formula & space group & case & method & average volume per atom [Å^3/atom] & observed \\
\hline
C5H5NSe3 & P-1 & - & rVV10 & 13.4 & - \\
TiW5Al2 & P-4m2 & - & vdW-DF2 & 16.5 & - \\
post-perovskite MgGeO3 & Cmcm & at 4 GPa & r2SCAN meta-GGA & 8.9 & MgGeO3 (C2/c) at ambient pressure: volume = 10.88 Å³/atom (293 K, diffraction) \\
Mn2Pd3Ni & C2/m & -0.8% uniaxial strain along [010] & PET-OMat-S (machine-learned potential) & 14.3 & - \\
Ag2GaAsSe4 & I-4 & - & r2SCAN meta-GGA & 26.5 & - \\
BaNbP2 & R-3m & - & r2SCAN+SOC & 22.6 & - \\
MgZnGeO₄ & Cm & - & GGA-PBEsol & 11.2 & - \\
LiY₂Cu₂ & P4/mbm & external pressure of 2 GPa & HISS & 21.3 & - \\